First-principles data

With MACE-MPA-0 (machine-learned potential), we obtain for Cu3V (#194) (remark: not the ground state) a wavenumber of the lowest-lying optical phonon at the Brillouin zone centre (negative if imaginary) of 73.94 cm⁻¹.
Calculations on HgNaPS4 (#82) with r²SCAN yield an electron band mass of 0.50 mₑ.
With MS2, we obtain for PtSSe (P3m1) a calculated minimum direct energy gap of 0.830 eV.
With DFT-LDA, we obtain for cadmium aluminum oxide (CdAl2O4) (#160) an average ε_∞ of 3.744, a static refractive index n(0) averaged over directions of 1.935 and a signed birefringence (n_ε − n_ω) of 0.037.
Calculations on Ni3Mo7 (#12) with GGA-PBEsol yield a theoretical density of 10.20 g/cc, an average distance from each atom to its closest neighbor of 2.603 Å, an a-axis length of 13.64 Å, a lattice parameter b of 3.864 Å, a c lattice constant of 5.349 Å and a β (conventional cell) of 101.7 deg.
Calculations on hexagonal close-packed platinum with MACE-MPA-0 (machine-learned potential) yield a cell volume per atom of 15.9 A^3/atom. In experiments on Pt (Fm-3m), the volume is 15.09 Å³/atom (diffraction).
With HSE, we obtain for TaMo15 (Pm-3m) (+1% biaxial strain in the (001) plane) a calculated VBM–CBM gap of 0.00 eV.
With LC-ωPBE, we obtain for ZnMgSe2 (#31) a calculated VBM–CBM gap of 7.65 eV.